DFT results

Measurements on CdS (F-43m) find a volume of 24.81 Å³/atom (diffraction). Calculations on zinc-blende CdS with PBE+D4 yield a volume of 25.1 Å³/atom.
With r²SCAN, we obtain for NaV3Ni2O8 in Cm a largest atomic spin magnetic moment of 1.670 μB.
With GGA-PBE, we obtain for a 2D sheet of GaSe (in-plane strain: +1.6%, biaxial) (remark: without LO-TO splitting) a maximum zone-center phonon frequency (no LO-TO splitting) of 288 1/cm.
Calculations on SrCaMn2Bi4 in P4mm (uniaxial strain ∥ [100]: +1.2%) with GGA-PBE (remark: not the ground state) yield a total magnetic moment per atom of 0.99 μB/atom.